{"formula": "orthorhombic bismuth tungsten oxide Bi2WO6", "sg": "Aea2, No. 41", "xc": "r²SCAN with independent particles and HSE06's gap, at long wavelengths", "Δn(ω→0) in the IPA": 0.054, "static refractive index in the independent-particle approximation": 2.30}
{"formula": "tetragonal PtCrSbO6", "sg": "P4_2nm, No. 102", "xc": "r²SCAN+U with independent particles and r²SCAN+U's gap, at long wavelengths", "Δn(ω→0) in the IPA": 0.210, "static refractive index in the independent-particle approximation": 2.46}
{"formula": "rhombohedral CdGa4Sb4Se", "sg": "R3m, No. 160", "xc": "r²SCAN with independent particles and HSE06's gap, at long wavelengths", "Δn(ω→0) in the IPA": 0.059, "static refractive index in the independent-particle approximation": 3.41}
{"formula": "K4CdP2", "sg": "R-3m", "xc": "r²SCAN with independent particles and HSE06's gap, at long wavelengths", "Δn(ω→0) in the IPA": 0.557, "static refractive index in the independent-particle approximation": 2.25}
{"formula": "rhombohedral Bi3SbTe6", "sg": "R3m, No. 160", "xc": "r²SCAN with independent particles and HSE06's gap, at long wavelengths", "Δn(ω→0) in the IPA": 0.444, "static refractive index in the independent-particle approximation": 4.73}
{"formula": "Ca5Ga2As6", "sg": "Pbam", "xc": "r²SCAN with independent particles and HSE06's gap, at long wavelengths", "Δn(ω→0) in the IPA": 0.286, "static refractive index in the independent-particle approximation": 3.20}
{"formula": "B4 MgSe", "xc": "r²SCAN with independent particles and HSE06's gap, at long wavelengths", "Δn(ω→0) in the IPA": 0.017, "static refractive index in the independent-particle approximation": 2.08, "measured": "MgSe (phase not stated): refractive index = 2.44 (at 589 nm)"}
{"formula": "Cs2KMoBr6", "sg": "Fm-3m", "xc": "r²SCAN+U+rVV10 with independent particles and r²SCAN+U+rVV10's gap, at long wavelengths", "Δn(ω→0) in the IPA": 0.000, "static refractive index in the independent-particle approximation": 1.84}
{"formula": "Al8GeO14", "sg": "Pmc21", "xc": "r²SCAN with independent particles and HSE06's gap, at long wavelengths", "Δn(ω→0) in the IPA": 0.003, "static refractive index in the independent-particle approximation": 1.62}
{"formula": "B-Ta2O5", "xc": "r²SCAN with independent particles and HSE06's gap, at long wavelengths", "Δn(ω→0) in the IPA": 0.132, "static refractive index in the independent-particle approximation": 2.18, "measured": "Ta2O5 (phase not stated): refractive index = 2.28 (at 400 nm)"}
{"formula": "orthorhombic iron titanium oxide Fe11TiO16", "sg": "Pnnm, No. 58", "xc": "r²SCAN+U with independent particles and r²SCAN+U's gap, at long wavelengths", "Δn(ω→0) in the IPA": 0.188, "static refractive index in the independent-particle approximation": 2.52}
{"formula": "rhombohedral Cd2GeO4", "sg": "R-3, No. 148", "xc": "r²SCAN with independent particles and HSE06's gap, at long wavelengths", "Δn(ω→0) in the IPA": 0.028, "static refractive index in the independent-particle approximation": 1.79}
{"formula": "hexagonal Ca3SbBO3", "sg": "P6_3/mmc, No. 194", "xc": "r²SCAN with independent particles and HSE06's gap, at long wavelengths", "Δn(ω→0) in the IPA": 0.060, "static refractive index in the independent-particle approximation": 2.25}
{"formula": "CuAu-ordered InAlAs2", "sg": "P-4m2", "xc": "r²SCAN with independent particles and HSE06's gap, at long wavelengths", "Δn(ω→0) in the IPA": 0.015, "static refractive index in the independent-particle approximation": 3.03}
{"formula": "delafossite CuGaO2", "xc": "an independent-particle absorption spectrum (r²SCAN, shifted to HSE06's gap)", "Δn(ω→0) in the IPA": 0.223, "polarization-dependent absorption edge shift [eV]": 0.05, "static refractive index in the independent-particle approximation": 2.13, "ε∞ (IPA)": 4.55, "calculated absorption onset relative to the band gap [eV]": 2.00}
{"formula": "monoclinic cesium beryllium oxide Cs2BeO2", "sg": "P2_1/c, No. 14", "xc": "r²SCAN+rVV10 with independent particles and HSE06's gap, at long wavelengths", "Δn(ω→0) in the IPA": 0.048, "static refractive index in the independent-particle approximation": 1.76}
{"formula": "stannite CuZn2GaSe4", "sg": "I-42m, No. 121", "xc": "r²SCAN+rVV10 with independent particles and HSE06's gap, at long wavelengths", "Δn(ω→0) in the IPA": 0.025, "static refractive index in the independent-particle approximation": 2.63}
{"formula": "triclinic CsAs2Te4", "sg": "P-1, No. 2", "xc": "r²SCAN+rVV10 with independent particles and HSE06's gap, at long wavelengths", "Δn(ω→0) in the IPA": 0.825, "static refractive index in the independent-particle approximation": 3.46}
{"formula": "orthorhombic magnesium chromium oxide Mg3Cr2O7", "sg": "Cmc2_1, No. 36", "xc": "r²SCAN+U with independent particles and r²SCAN+U's gap, at long wavelengths", "Δn(ω→0) in the IPA": 0.316, "static refractive index in the independent-particle approximation": 2.69}
{"formula": "zincblende CdS", "sg": "F-43m, No. 216", "xc": "r²SCAN with independent particles and G0W0's gap, at long wavelengths", "Δn(ω→0) in the IPA": 0.000, "static refractive index in the independent-particle approximation": 2.26, "measured": "refractive index = 2.5 (hawleyite, at 589 nm); CdS (P63mc): size of the birefringence = 0.023 (cadmium yellow pigment)"}
{"formula": "double perovskite Ca2MnWO6", "xc": "r²SCAN+U with independent particles and r²SCAN+U's gap, at long wavelengths", "Δn(ω→0) in the IPA": 0.031, "static refractive index in the independent-particle approximation": 2.24}
{"formula": "hexagonal RbPbIO6", "sg": "P6_322, No. 182", "xc": "r²SCAN with independent particles and HSE06's gap, at long wavelengths", "Δn(ω→0) in the IPA": 0.104, "static refractive index in the independent-particle approximation": 1.79}
{"formula": "orthorhombic Cu3TaTe2Se2", "sg": "Cmm2, No. 35", "xc": "r²SCAN+rVV10 with independent particles and HSE06's gap, at long wavelengths", "Δn(ω→0) in the IPA": 0.120, "static refractive index in the independent-particle approximation": 2.86}
{"formula": "CdGeP2 chalcopyrite", "xc": "r²SCAN with independent particles and HSE06's gap, at long wavelengths", "Δn(ω→0) in the IPA": 0.010, "static refractive index in the independent-particle approximation": 3.17, "measured": "size of the birefringence = 0.0551 (at 850 nm, optically positive, prism), refractive index = 3.15 (chalcopyrite, at 10600 nm)"}